Computed values

B2PSb in C2/m / DFT-HSE06 / electronic density of states near the Fermi level (within about 0.2 eV) 0.338 states/eV per atom / mean Fermi speed 11.20 10⁵ m/s
GaAuS2 in R-3m / DFT-HSE06 / computed E_gap 1.52 eV
CdPb3SSe3 in Cm / DFT-r2SCAN / computed E_gap 1.12 eV
Al3Ga2As5 in I-4m2 / DFT-PBEsol / volume 22.8 Å3/atom
SrBa2H3O3Br3 in R3, +1% [11-20] uniaxial strain / DFT-PBEsol (remark: without LO-TO splitting) / highest-frequency Γ mode without LO–TO splitting 3584 1/cm
Ni2CoFe in P4/mmm, biaxially strained by +2% in the (001) plane, cell otherwise fixed / DFT (LDA) / magnetic moment 1.33 Bohr magnetons per atom
chalcostibite CuSbS2, -0.8% [010] uniaxial strain / MACE-MPA-0 (machine-learned potential) / volume 21.3 Å3/atom [observed: unstrained CuSbS2 (Pnma): volume 20.69 Å³/atom (diffraction)]
MnCo3Ga4 in P4/mmm, +2% uniaxial strain along [001] / DFT-HSE06 / electronic density of states near the Fermi level (within about 0.2 eV) 0.295 states/eV per atom / degree of spin polarisation around EF -27.46 % / highest spin moment of any atom 4.253 μ_B / strain-induced change in total energy 0.147 meV/atom / tension-positive uniaxial stress -0.587 GPa
Pt2ScYMg in F222 / AM05 / computed E_gap 0.00 eV
Cd2RbCsAs2 in P4mm / r2SCAN+rVV10 / computed E_gap 0.58 eV
NbSi3CGe3 in R3m / DFT-PBEsol (remark: without LO-TO splitting) / highest-frequency Γ mode without LO–TO splitting 640 1/cm
PtTi3 in P63/mmc / DFT-HSE06 (remark: without LO-TO splitting) / highest-frequency Γ mode without LO–TO splitting 340 1/cm
hcp Cu / DFT (LDA) / volume 10.9 Å3/atom [observed: Cu (Fm-3m): volume 11.81 Å³/atom (diffraction)]
WMoSc2Mg2O8 in C2/m, +1.5% [010] uniaxial strain, lateral dimensions fixed / DFT-r2SCAN (remark: not the ground state) / magnetic moment 0.00 Bohr magnetons per atom
Cu2AgRh in Fm-3m / DFT-r2SCAN / volume 13.5 Å3/atom
Ag2Pd5Ni in P2/m / DFT-PBEsol / frequency of the lowest Γ-point optical mode (negative values denote imaginary frequencies) 62.77 1/cm
YAsO2S in P3m1 / DFT-HSE06 / computed E_gap 3.10 eV
AlGa3Ca2 in Cm / DFT-PBEsol / frequency of the lowest Γ-point optical mode (negative values denote imaginary frequencies) 100.5 1/cm
Co2CaSi2 in I4/mmm / DFT (LDA) / electronic density of states near the Fermi level (within about 0.4 eV) 0.491 states/eV per atom
Ti2SSe3 in Pm, +1.5% [100] uniaxial strain / DFT-PBEsol / electronic density of states near the Fermi level (within about 0.2 eV) 0.268 states/eV per atom
Sc4AgAl3 in Pmmm / TPSS / heat of formation -0.41 eV per atom
Zn3NCl2I in Pm / DFT-HSE06 / computed direct gap Eg,dir 2.596 eV
PdPt7 in Fm-3m / EAM (force field) (remark: without LO-TO splitting) / highest-frequency Γ mode without LO–TO splitting 189 1/cm
CoCs2Cl6 in Fm-3m / LDA+U / magnetic moment 0.07 Bohr magnetons per atom